Compound & Symmetry & Method & Atomic volume [A^3/atom] & measured \\
\hline
TiO2-II & Pbcn & PET-OMat-S+D3(BJ) (machine-learned potential) & 10.3 & TiO2 (P42/mnm): volume = 10.38 Å³/atom (diffraction) \\
W & Im-3m & DFT (PBEsol) & 15.7 & volume = 15.85 Å³/atom (298 K, diffraction) \\
NaH$_{3}$SO$_{5}$ & Cc, No. 9 & r2SCAN+D4 & 10.5 & volume = 10.83 Å³/atom (diffraction) \\
BaPbSr2Hf4O12 & I4/mmm & MACE-MPA-0 (machine-learned potential) & 14.4 & - \\
PbCdTe2 & R-3m & DFT (PBEsol) & 29.8 & - \\
1T-HfS2 & P-3m1 & MACE-MPA-0+D3(BJ) (machine-learned potential) & 21.6 & - \\
Ga$_{4}$TeSe$_{3}$ & Cm, No. 8 & PBE+D3(BJ) & 25.9 & - \\
Bi$_{3}$MgLi$_{4}$ & I4/mmm, No. 139 & PET-OMat-S (machine-learned potential) & 23.1 & - \\